First-principles data

| Compound | Space group | Case | Theory | Remark | Result | experiment |
|---|---|---|---|---|---|---|
| RuTiS4 | #65 | 7.5 GPa | r²SCAN | - | density of states within about 0.2 eV of the Fermi level 0.556 states/eV per atom | - |
| Au3CuI4 | #166 | - | PET-OMat-S (machine-learned potential) | without LO-TO splitting | highest zone-center phonon frequency 114 cm⁻¹ | - |
| Mn6Zn2BN | #123 | - | r²SCAN | - | density of states within about 0.2 eV of the Fermi level 0.396 states/eV per atom; spin polarisation near the Fermi level -16.06 %; largest spin moment on one atom 3.002 μB | - |
| MoCrO4 | #35 | uniaxial [100] strain of +1% | GGA-PBE | - | longest distance from O to its first shell of neighbours 2.007 Å; mean transverse strain -0.227 % | - |
| Cu2ScGaO4 | #164 | - | HSE | - | calculated band gap 2.54 eV | - |
| WVN2 | #194 | uniaxial [11-20] strain of +1.2% | LAK | - | density of states within about 0.2 eV of the Fermi level 0.256 states/eV per atom | - |
| ScGa2Al2N5 | #2 | - | PET-OMat-S+D3(BJ) (machine-learned potential) | - | bulk modulus 220 GPa | - |
| HfCl3 | P63/mcm | - | rev-vdW-DF2 | - | formation energy -1.86 eV per atom | HfCl3 (phase not stated): formation enthalpy = -195 kcal/mol (298 K) |
| ordered Mg0.5Zn0.5Cl2 | #12 | -0.8% (100) biaxial strain | PBEsol+D3 | - | energy relative to the unstrained cell 0.807 meV/atom; mean in-plane stress, positive in tension -0.776 GPa | - |
| cubic CuRh2O4 | - | - | GGA-PBE | - | largest spin moment on one atom 0.000 μB | CuRh2O4 (I41/amd): ordered moment = 0.56 μB (for Cu, reduced by quantum fluctuations, at 4 K, by neutron diffraction, on a powder) |
| EuNi2As2 | #139 | -0.8% (001) biaxial strain | GGA-PBE | - | largest spin moment on one atom 6.471 μB; energy relative to the unstrained cell 1.018 meV/atom; mean in-plane stress, positive in tension -1.093 GPa | - |
| TaWSSe3 | #156 | -0.75% (0001) biaxial strain | r2SCAN+rVV10 | - | calculated band gap 0.00 eV | - |
| hcp Mg | #194 | +1.5% (10-10) biaxial strain | PET-OMAD-S (machine-learned potential) | - | lowest optical phonon at the zone centre (negative if imaginary) 118.5 cm⁻¹ | - |
| Pb2Zn2S3Se | #156 | - | GGA-PBEsol | - | hole mass (harmonic mean over directions) 0.674 m_e | - |
| Zr3Si | #86 | - | r²SCAN | - | formation energy -0.61 eV per atom | formation enthalpy = -52 kcal/mol (single crystal, 298.15 K) |
| TaW | Cmmm | -4.5% uniaxial strain along [010], other dimensions held | MACE-MPA-0 (machine-learned potential) | without LO-TO splitting | highest zone-center phonon frequency 219 cm⁻¹ | - |
| cubic perovskite CsSnCl3 | - | - | MS2 | - | bulk modulus 24 GPa | - |
| B8 AlP | - | +0.5% (0001) biaxial strain | DFT-LDA | - | lowest optical phonon at the zone centre (negative if imaginary) 185.4 cm⁻¹ | - |
| Ge2Ga2Se5 | P-3m1 | - | rev-vdW-DF2 | - | density of states within about 0.2 eV of the Fermi level 0.189 states/eV per atom | - |
| AuTe2I | #51 | uniaxial [010] strain of -0.8% | GGA-PBEsol | - | volume 29.8 Å³ per atom | unstrained AuTe2I (Pmma): volume = 30.24 Å³/atom (diffraction) |
| Ag2Nb3S6Te | #38 | +3% (001) biaxial strain | PET-OMAD-S (machine-learned potential) | - | energy relative to the unstrained cell 17.54 meV/atom; mean in-plane stress, positive in tension 4.635 GPa | - |
| ordered Zr0.5Ti0.5Si2 | #22 | uniaxial [100] strain of +1.2% | GGA-PBEsol | - | density of states within about 0.2 eV of the Fermi level 0.358 states/eV per atom | - |
| CuMnV2S7 | #5 | - | GGA-PBE | - | net magnetic moment 0.37 μB per atom | - |
| CdZn2In2O6 | #160 | - | MACE-MPA-0+D3(BJ) (machine-learned potential) | - | volume 13.8 Å³ per atom | - |
| Sn3GeSi3 | #8 | - | PET-OMAD-S (machine-learned potential) | - | shear modulus (Hill average) 26.70 GPa; Young's modulus (Hill average) 69.54 GPa; Poisson's ratio (Hill average) 0.302; Vickers hardness (empirical estimate) 4.032 GPa; longitudinal speed of sound in a polycrystal 4.484 km/s; transverse speed of sound in a polycrystal 2.388 km/s | - |
| Bi2Sb2S3Te2Se | - | atomically thin sheet | HSE06@PBE | - | calculated band gap 1.34 eV | - |
| Cu2GaAlO4 | #164 | - | GGA-PBEsol | doubtful | hole mass (harmonic mean over directions) 3.944 m_e | - |
| BaPbSn2O6 | I4mm | - | MACE-MPA-0 (machine-learned potential) | - | volume 14.5 Å³ per atom | - |
| Sn2Ge2SSe3 | #6 | uniaxial [100] strain of -2.4% | rev-vdW-DF2 | - | longest distance from Ge to its first shell of neighbours 2.663 Å; mean transverse strain 0.717 % | - |
| BeCd4Se2Te3 | #8 | uniaxial [001] strain of -1% | GGA-PBEsol | - | volume 28.7 Å³ per atom | - |
| CuAu-I ordered In0.5Ga0.5As | - | +0.75% (001) biaxial strain | GGA-PBE | - | volume 26.8 Å³ per atom | - |
| Ti2Fe4SnC | #123 | -2.4% (100) biaxial strain | r²SCAN | - | volume 11.3 Å³ per atom | - |